rhombohedral ordered Mg0.5Zn0.5O in R-3m, #166 / DFT-PBEsol / average volume per atom: 9.5 Å³/atom
trigonal TiSnS4 in P3m1, #156, -1% biaxial strain in the (0001) plane / DFT (LDA) / average volume per atom: 19.7 Å³/atom
cubic CoGaSn in F-43m, #216 / MS-B86bl / average volume per atom: 16.9 Å³/atom
rhombohedral KRhSe2 in R-3m, #166 / PET-OMat-S (machine-learned potential) / average volume per atom: 23.4 Å³/atom
Zr2S2SeTe in P3m1 / BEEF-vdW / average volume per atom: 27.5 Å³/atom
Ta3Si in I4/mmm / DFT-PBEsol / average volume per atom: 16.6 Å³/atom
hexagonal Hf5TiS6 in P-62m, #189, +2% biaxial strain in the (0001) plane / DFT (LDA) / average volume per atom: 16.4 Å³/atom
AlSiCN in P3m1, +2.4% biaxial strain in the (0001) plane / vdW-DF-cx / average volume per atom: 11.1 Å³/atom
monoclinic Ag2Al2STeSe2 in C2, #5, -1% biaxial strain in the (001) plane / DFT-PBEsol / average volume per atom: 24.2 Å³/atom
Hf2VIn in P4/mmm / SCAN+rVV10 / average volume per atom: 19.2 Å³/atom
orthorhombic LaCu2Si2 in Fmmm, #69 / DFT-PBEsol / average volume per atom: 16.6 Å³/atom
tetragonal AlB2N3 in I-4m2, #119 / DFT-PBEsol / average volume per atom: 7.3 Å³/atom
zinc-blende AlP, -1% biaxial strain in the (110) plane / SevenNet-0 (machine-learned potential) / average volume per atom: 20.6 Å³/atom
cubic MnGa in P213, #198 / DFT-PBEsol / average volume per atom: 13.0 Å³/atom
YZrInAl in P4mm / DFT (r2SCAN) / average volume per atom: 22.8 Å³/atom
LaFCl2 in C2/c / SevenNet-0 (machine-learned potential) / average volume per atom: 24.3 Å³/atom
NbRh in P2/m / optPBE-vdW / average volume per atom: 16.0 Å³/atom; vs experiment: NbRh (P4/mmm): volume 15.38 Å³/atom (diffraction)
orthorhombic CdHg2Te2Se in Cmc21, #36 / DFT (r2SCAN) / average volume per atom: 33.3 Å³/atom
rhombohedral ZnSiAs2 in R3m, #160 / PBEsol+D3(BJ) / average volume per atom: 21.0 Å³/atom
rhombohedral Pb3Ge4 in R-3m, #166 / DFT (r2SCAN) / average volume per atom: 30.6 Å³/atom
orthorhombic S in C2221, #20, -1.5% biaxial strain in the (001) plane / HSE06+D3 / average volume per atom: 27.3 Å³/atom; vs experiment: unstrained S (Fddd): volume 25.78 Å³/atom (diffraction)
In4GaP5 in R3m / DFT (r2SCAN) / average volume per atom: 24.7 Å³/atom
HgSe in C2 / r²SCAN+D3(BJ) / average volume per atom: 26.4 Å³/atom; vs experiment: HgSe (F-43m): volume 28.07 Å³/atom (diffraction)
orthorhombic TiNb2MoN4 in Pmm2, #25 / rev-vdW-DF2 / average volume per atom: 10.3 Å³/atom